DFT results

## Sr3Al3Ge2SbO14 (space group P321)
r²SCAN + SOC results
r2SCAN band gap with spin-orbit coupling: 4.36 eV

## C3H5N2NaO4S (space group P2_1/c)
r²SCAN + SOC results
r2SCAN band gap with spin-orbit coupling: 5.28 eV

## Ag2PdF4 (space group I4/mmm)
r²SCAN + SOC results
r2SCAN band gap with spin-orbit coupling: 1.88 eV

## KLiIn2Br8 (space group I-4m2)
r²SCAN + SOC results
r2SCAN band gap with spin-orbit coupling: 3.20 eV

## CN (space group Pnnm)
r²SCAN + SOC results
r2SCAN band gap with spin-orbit coupling: 4.13 eV

## Tl2CeAg2Te4 (space group C2/m)
r²SCAN + SOC results
r2SCAN band gap with spin-orbit coupling: 0.14 eV

## ordered W0.5Mo0.5Se2 (space group Cmm2)
r²SCAN + SOC results
r2SCAN band gap with spin-orbit coupling: 1.06 eV
observed: W0.5Mo0.5Se2 (monolayer, P63/mmc): optical gap = 1.57 eV (monolayer, 300 K, photoluminescence)

## C2H8N2O7V2Zn2 (space group P2_1)
r²SCAN + SOC results
r2SCAN band gap with spin-orbit coupling: 3.40 eV